DFT results

NO5Sc6 (P-3m1, No. 164), (01-14) surface by r²SCAN => surface energy σ 1.20 J/m2
GaRbS2 (C2/c, No. 15) by HSE => calculated Eg (direct) 3.75 eV
HgS (Pnma, No. 62) by r²SCAN => modulus of rigidity 10 GPa, Young's modulus of elasticity 25 GPa
SbSe3Si (P-31m, No. 162), (0001) surface by r²SCAN+rVV10 => valence band maximum below the vacuum level 5.39 eV
B2BeCMg2 (P-6m2, No. 187) by r²SCAN => enthalpy of formation -0.05 eV per atom
InS4 (I-4) by r²SCAN => R(58.4 nm) from TDDFT 2.5 %, R(30.4 nm) from TDDFT 0.06 %, TDDFT absorption depth at 58.4 nm 26.3 nm, TDDFT absorption depth at 30.4 nm 109.7 nm, attenuation length at λ = 30.4 nm normalized to its value at λ = 58.4 nm 4.2
BiCs4Dy2PrS7Se (P3m1, No. 156), (0001) surface by r²SCAN (remark: may be polar) => surface energy σ 1.08 J/m2
HgTe2Zn (Ibam, No. 72) by r²SCAN+rVV10 => V/N 29.8 Å³ per atom
Sr3MoO6 (P21/c) by r²SCAN => K0 103 GPa
ThCoSi (P63/mmc) by r²SCAN => modulus of rigidity 14 GPa, Young's modulus of elasticity 41 GPa
Ga2N4SnZn (I-4, No. 82) by r²SCAN => largest principal value of the r2SCAN BTE lattice thermal conductivity tensor at 300 K 64.10 W/m-K
CoCrO3 (R-3, No. 148), (10-14) surface by r²SCAN => surface energy σ 1.97 J/m2
B2Ba3O12Ti3 (P-62m, No. 189) by G0W0 with spin-orbit coupling => calculated bandgap energy 4.17 eV
BiCsSn (Pnma, No. 62) by an optimally tuned hybrid (PBE-based) => tuned short-range Fock exchange fraction α 33.1 %, mean-square spread of the Wannier orbital chosen for optimal tuning 7.52 Å²
MoNbP8Si4 (Pm, No. 6) by r²SCAN+D4 => V/N 18.9 Å³ per atom
chalcopyrite CuGaTe2 (I-42d) by HSE06+D3 => calculated Eg (direct) 1.57 eV, calculated fundamental gap including spin–orbit effects 1.33 eV, mass per unit volume 6.15 g/cm3, signed distance to the hull of all other phases (positive above) -46 meV per atom [experimental value: band gap = 1.2 eV, band gap = 1.24 eV (chalcopyrite), density = 5.99 g/cm³ (chalcopyrite)]
MgO3Zn2 (Imm2, No. 44) by PBEsol, with HSE06's band energies => absolute value of the Seebeck coefficient S at n = 10¹⁸ cm⁻³ (n-type, same model) 290 uV/K, conduction-band density-of-states mass from the HSE06 band structure 0.30 m_0
Hg11S12Zn (P1, No. 1) by HSE => calculated bandgap energy 2.45 eV
B6TaV3 (Amm2, No. 38), pair: Ta V by a learned potential, in random cells that it relaxed and DFT didn't => MLIP ordering energy (MLIP-relaxed cells, no DFT relaxation) -4 meV per atom
MoTa (P4/nmm, No. 129) by r²SCAN => rms Fermi velocity 7.85 10⁵ m/s, plasma frequency along the a axis 7.61 eV, plasma frequency for light polarized along b 7.61 eV, intraband plasma frequency for c-axis polarisation 7.06 eV
C2HfN4 (Pn-3m, No. 224) by r²SCAN => V/N 29.4 Å³ per atom
thiospinel CoRh2S4, (100) surface by r²SCAN+rVV10 => surface energy σ 1.25 J/m2
NbRu (P4/mmm, No. 123), start: r²SCAN by G0W0@r²SCAN => G0W0 quasiparticle lifetime of electrons 2 eV above the Fermi level 3.3 fs, inelastic mean free path of electrons at 2 eV from one-shot GW 2.1 nm, G0W0 quasiparticle lifetime of holes 2 eV below the Fermi level 10.7 fs, inelastic scattering length of holes at 2 eV in the G0W0 approximation 5.7 nm, inelastic mean free path of electrons at 5 eV from one-shot GW 1.1 nm
HfN3V (P63/mmc, No. 194) by HSE => calculated bandgap energy 0.00 eV